Calculated properties

r2SCAN gives AlRhRuNb in I4̄m2 (lattice fixed to that of NbRuNiAl) (remark: without LO-TO splitting) a highest-frequency Γ mode without LO–TO splitting of 358 cm⁻¹.
r2SCAN predicts that Al₅InAsSb₅ in P3m1 ((112̄0) biaxial strain, ε = +3%) (remark: without LO-TO splitting) has a highest-frequency Γ mode without LO–TO splitting of 338 cm⁻¹.
PET-MAD-S 1.6 (machine-learned potential) gives W₂NbSi₆ in C222 (remark: without LO-TO splitting) a highest-frequency Γ mode without LO–TO splitting of 426 cm⁻¹.
r2SCAN predicts that Mn₃Ge in I4/mmm ((100) biaxial strain, ε = -1%) (remark: not the ground state; without LO-TO splitting) has a highest-frequency Γ mode without LO–TO splitting of 282 cm⁻¹.
PET-OMAD-S (machine-learned potential) predicts that LaGa2Al4 in Cmmm (remark: without LO-TO splitting) has a highest-frequency Γ mode without LO–TO splitting of 282 cm⁻¹.
PBEsol gives SrS₃ (strontium trisulfide) in Aea2 (lattice fixed to that of BaS₃) (remark: without LO-TO splitting) a highest-frequency Γ mode without LO–TO splitting of 463 cm⁻¹.
HISS predicts that Ga₅ZnSc in P4/mmm (remark: without LO-TO splitting) has a highest-frequency Γ mode without LO–TO splitting of 242 cm⁻¹.
PET-OMat-S (machine-learned potential) gives Ni₄AlCa in F4̄3m (remark: without LO-TO splitting) a highest-frequency Γ mode without LO–TO splitting of 321 cm⁻¹.
MACE-MPA-0 (machine-learned potential) gives AlLa₂Si in Amm2 (remark: without LO-TO splitting) a highest-frequency Γ mode without LO–TO splitting of 285 cm⁻¹.
HSE06 predicts that Nb₃Ta₄ in P6/mmm ((0001) in-plane biaxial strain of -3.6%, no out-of-plane cell relaxation) (remark: without LO-TO splitting) has a highest-frequency Γ mode without LO–TO splitting of 362 cm⁻¹.
PBEsol gives InLuSe₂ in Cm (remark: doubtful: it relaxed to a cell whose proportions differ from the given one's by over 8%; without LO-TO splitting) a highest-frequency Γ mode without LO–TO splitting of 165 cm⁻¹.
PBEsol gives B20 CoSi in P213 (-1.2% uniaxial strain along [110]) (remark: without LO-TO splitting) a highest-frequency Γ mode without LO–TO splitting of 445 cm⁻¹. Experimentally, unstrained CoSi (B20 cubic, P213) has a highest zone-centre phonon of 423.4 cm⁻¹ (single crystal, 40 K, inelastic neutron scattering).